Simulation summary

formula  case  theory  remark  electron affinity [eV]  observed
rhombohedral germanium monoselenide  isolated sheet, 1-layer slab  HSE06 hybrid DFT  doubtful  3.59  GeSe (Pnma): electron affinity 4.27 eV (ionisation energy less the band gap)